First-principles data

| Crystal | experimental value | Functional | Volume [Å³/atom] |
|---|---|---|---|
| alpha-hafnium nitride bromide | volume = 21.12 Å³/atom (diffraction) | LDA | 20.0 |